{"compound": "Cr4 Mo1", "space_group": "I4/m", "method": "MACE-MPA-0 (machine-learned potential)", "remark": "without LO-TO splitting", "highest zone-center phonon [cm⁻¹]": 311}
{"compound": "NaCu2H2Se2O10", "space_group": "C2/m", "system": "neutral O vacancy (site 2 of 4), 34-atom cell, from the pure elements", "method": "PBEsol", "formation energy [eV]": 0.0}
{"compound": "H8 Se1 Sr8 Te3", "space_group": "C2/m", "method": "HSE06", "density [g/cm³]": 4.407, "mean distance to the nearest neighbour [Å]": 2.661, "lattice constant a [Å]": 11.64, "lattice constant b [Å]": 11.64, "lattice constant c [Å]": 7.127, "β of the conventional cell [°]": 114.0}
{"compound": "Al4 Cu4 La3", "space_group": "I4̄2m", "method": "r²SCAN", "lattice constant a [Å]": 7.697, "lattice constant c [Å]": 7.694}
{"compound": "P1 Rh1 Ta1", "space_group": "Pnma", "system": "(001) surface, 3.6 Å film", "method": "PBEsol", "work function [eV]": 4.0}
{"compound": "Li4Sr2AsPH2", "space_group": "Amm2", "method": "vdW-DF-cx", "formation energy [eV per atom]": -0.9}
{"compound": "Hf5 N6 Y1", "space_group": "C2/m", "system": "(010) surface, 4.8 Å film", "method": "r2SCAN+SOC", "remark": "doubtful: it includes the strain energy of another functional's geometry", "surface energy [J/m²]": 3.4}
{"compound": "Al5 Co4 Cu1", "space_group": "P4/mmm", "method": "LDA", "density of states within about 0.4 eV of the Fermi level [states/eV per atom]": 0.418}
{"compound": "H2 Ta1", "space_group": "Fm3̄m", "method": "r²SCAN", "lattice constant a [Å]": 4.511, "density [g/cm³]": 13.24, "mean distance to the nearest neighbour [Å]": 1.953, "shortest distance between two atoms [Å]": 1.953}
{"compound": "Pd3AuSn6", "space_group": "R-3m", "system": "(11-20) surface, 4.4 Å film", "method": "PBEsol", "calculated band gap [eV]": 0.0}
{"compound": "Ca1 H4 K1 Rb1", "space_group": "I4mm", "system": "(100) surface, 8.8 Å film", "method": "PBEsol", "electron affinity [eV]": 0.9}
{"compound": "As2 Bi1 Se1 Y4", "space_group": "P2/m", "system": "tantalum substitutional on yttrium (Ta_Y) (next to 3 As, 2 Bi and 1 Se), 1 in 16", "method": "r2SCAN+SOC", "density of states within about 0.4 eV of the Fermi level [states/eV per atom]": 0.300}
{"compound": "Co3 Ni2 Pt1", "space_group": "C2/m", "system": "(110) surface, 9.7 Å film", "method": "PBEsol", "density of states within about 0.2 eV of the Fermi level [states/eV per atom]": 1.323, "spin polarisation near the Fermi level [%]": -71.82, "largest spin moment on one atom [μB]": 2.002}
{"compound": "Rh4NiZn", "space_group": "C2/m", "system": "(010) surface, 15.7 Å film", "method": "vdW-DF3-opt2", "surface energy [J/m²]": 2.8}
{"compound": "Al1 Cu1 Zn2", "space_group": "Pmmn", "system": "(100) surface, 4.3 Å film", "method": "r2SCAN+rVV10", "surface energy [J/m²]": 0.9}
{"compound": "Cd2SnO4", "space_group": "Pbam", "measured": "a = 5.546, b = 9.888, c = 3.193 Å (diffraction, on the paper's own axes)", "method": "HSE06", "lattice constant a [Å]": 5.568, "lattice constant b [Å]": 9.969, "lattice constant c [Å]": 3.194}
{"compound": "Ir1 Ni1 Se4", "space_group": "C2/m", "system": "2D sheet, 3 layers", "method": "r2SCAN+D3(BJ)", "cleavage energy [J/m²]": 0.8}
{"compound": "Co2 Ni1", "space_group": "I4₁/amd", "system": "(001) surface, 15.5 Å film", "method": "PBEsol", "magnetic moment [μB per atom]": 1.3}
{"compound": "Ge4 Pt3 Ru1 Sr2", "space_group": "P4̄m2", "system": "neutral platinum self-interstitial (Ptᵢ), 30-atom cell", "method": "SOGGA", "density of states within about 0.4 eV of the Fermi level [states/eV per atom]": 0.407}
{"compound": "Rb2Li2Zn2TeS3", "space_group": "C2", "method": "MACE-MPA-0 (machine-learned potential)", "volume [Å³ per atom]": 25}
{"compound": "Ag1 Ca1 La1 Te3", "space_group": "P2₁/m", "system": "(110) surface, 7.7 Å film", "method": "PBEsol", "electron affinity [eV]": 3.4}
{"compound": "Hg1 S3 Sn2", "space_group": "I4/mmm", "system": "neutral tin-on-sulfur antisite defect (Sn_S) (next to 4 Hg and 2 Sn), 30-atom cell, from the pure elements", "method": "r²SCAN", "formation energy [eV]": -0.1}
{"compound": "Mg1 O10 P2 V2", "space_group": "C2/m", "system": "neutral phosphorus self-interstitial (Pᵢ), 30-atom cell, from the pure elements", "method": "r²SCAN", "formation energy [eV]": 1.0}
{"compound": "WMo2Co2", "space_group": "I4mm", "method": "r²SCAN", "lattice constant a [Å]": 3.119, "lattice constant c [Å]": 14.09, "density [g/cm³]": 11.96, "mean distance to the nearest neighbour [Å]": 2.573, "shortest distance between two atoms [Å]": 2.524}